Q: What does r2SCAN give for cubic RuSi (ruthenium monosilicide) (P213) (with the lattice vectors of FeSi) (remark: without LO-TO splitting)?
A: The highest-frequency Γ mode without LO–TO splitting is 577 cm^-1.

Task: estimate the GLLB-SC result for an atomically thin sheet of Hf3S4Se2 (in-plane strain: +0.75%, biaxial).
Answer: hole eff. mass (directional harmonic avg.) 0.270 m_0

Q: What does PBE0@PBE give for an atomically thin sheet of Bi4O3Se3?
A: The VBM depth below vacuum is 6.5 eV.

Task: estimate the SevenNet-0 (machine-learned potential) result for ScNbC2 (R-3m) (+1% biaxial strain in the (0001) plane).
Answer: energy relative to the unstrained structure 2.759 meV per atom and mean in-plane normal stress in the tension-positive convention 3.572 GPa

Task: estimate the r2SCAN result for an atomically thin sheet of BP (boron phosphide).
Answer: VBM depth below vacuum 5.3 eV

Task: estimate the optB86b-vdW result for galena (lead(II) sulfide) (+0.75% (001) biaxial strain).
Answer: calculated electronic band gap 0.4 eV
Measurements on unstrained PbS (Fm-3m) find a band gap of 0.4 eV (bulk).

Task: estimate the r²SCAN+rVV10 result for cubic HfVSi (F-43m).
Answer: density of electronic states g(E) within roughly 0.2 eV on either side of the Fermi level 0.401 states/eV per atom, ⟨v_F⟩ 3.137 10⁵ m/s, spin polarisation near the Fermi level 28.69 % and maximum local spin moment 2.886 μB

Task: estimate the PBE result for tetragonal HfZrCN (P4/mmm) (under an applied pressure of 3 GPa).
Answer: volume 12 Å³ per atom

Task: estimate the PW91 result for AgCu2Sn (Amm2) (-1.5% biaxial strain in the (100) plane).
Answer: density of electronic states g(E) within roughly 0.2 eV on either side of the Fermi level 0.260 states/eV per atom

Q: What does vdW-DF2 give for hexagonal VZrSe4 (P-6m2) (remark: doubtful: it includes the strain energy of another functional's geometry)?
A: The formation energy from the elements is -0.8 eV atom⁻¹.

Task: estimate the PBE result for an atomically thin sheet of PtSe2 (platinum diselenide) (in-plane strain: -1.5%, biaxial).
Answer: calculated electronic band gap 1.3 eV

Q: What does PBEsol give for W2Ti2C3Si (P-3m1)?
A: The density of electronic states g(E) within roughly 0.4 eV on either side of the Fermi level is 0.400 states/eV per atom.

Task: estimate the PBEsol result for InGaAlP3 (P3m1).
Answer: volume 22 Å³ per atom

Q: What does PBE give for VMnB4 (Pmmm) (-2.4% biaxial strain in the (100) plane)?
A: The density of electronic states g(E) within roughly 0.2 eV on either side of the Fermi level is 0.385 states/eV per atom, the spin polarisation near the Fermi level is 3.11 %, the maximum local spin moment is 1.545 μB, the energy relative to the unstrained structure is 18.42 meV per atom and the mean in-plane normal stress in the tension-positive convention is -16.32 GPa.

Q: What does MACE-MPA-0+D3(BJ) (machine-learned potential) give for rhombohedral ordered AlAs0.8Sb0.2 (R3m)?
A: The c44 is 28.81 GPa.

Task: estimate the PBEsol result for trigonal InPO4 (indium phosphate) (P3121).
Answer: volume 14 Å³ per atom
Experiment gives InPO4 (Cmcm) a volume of 11.75 Å³/atom (diffraction).